Calculated properties

Within RPBE, CaFe₄Sb₁₂ skutterudite is found to have a formation energy of -0.11 eV/atom.
Ni2Mo3O8 in P63mc was studied in vdW-DF3-opt2, where its spin moment of nickel equals 1.39 Bohr magnetons. Experimentally, it has an ordered moment of 1.1 μB (hexagonal, polar honeycomb M2Mo3O8 type, single crystal, for Ni, 2 K, single-crystal neutron diffraction).